* Sc2C3N6 (space group R-3c, #167): GLLB-SC calculated band gap 5.79 eV
* pyrochlore Sc2Si2O7 (space group Fd-3m): WC calculated band gap 3.79 eV
* CuScSeTe (space group R3m, #160), in the unit cell of CuGaSeTe: DFT-HSE06 calculated band gap 0.42 eV
* YHf2Al4 (space group I4/mmm): PBEsol+SOC calculated band gap 0.00 eV
* C10H16O5 (space group P1, #1), at p = 2 GPa: HSE06+D3 calculated band gap 7.26 eV
* C10H10O2S2 (space group C2/c): DD-r²SCANH calculated band gap 6.35 eV
* Al5As2Sb3 (space group R3m): DFT-r2SCAN calculated band gap 0.82 eV
* BaSF (space group C2/m, #12): WC calculated band gap 2.36 eV; vs experiment: band gap 2.7 eV (optical reflectance)
* ditantalum pentoxide (Ta2O5) (space group Pbam, #55): r²SCAN0 calculated band gap 5.57 eV; vs experiment: Ta2O5 (phase not stated): band gap 4.0 eV
* AgBaCoH6 (space group F-43m, #216), in the unit cell of NaBaCoH6: M05 calculated band gap 4.71 eV
* A15 vanadium-gallium (space group Pm-3n, #223): DFT-r2SCAN calculated band gap 0.00 eV; vs experiment: band gap 0 eV (a metal, no gap)
* Cu6S3Se2Te (space group R3m, #160): DFT-HSE06 calculated band gap 0.00 eV
* ordered GeS1.5Te0.5, 2D form, biaxial strain ε∥ = -1.6%: DFT-HSE06 calculated band gap 0.00 eV
* NiInSn (space group F-43m, #216): LAK calculated band gap 0.00 eV
* krypton (Kr) (space group R-3m, #166): DD-r²SCANH calculated band gap 12.09 eV; vs experiment: Kr (solid, Fm-3m): band gap 11.7 eV (20 K, optical absorption)
* RbInBiH (space group P3m1), on the lattice of CsInBiH: DFT (LDA) calculated band gap 0.00 eV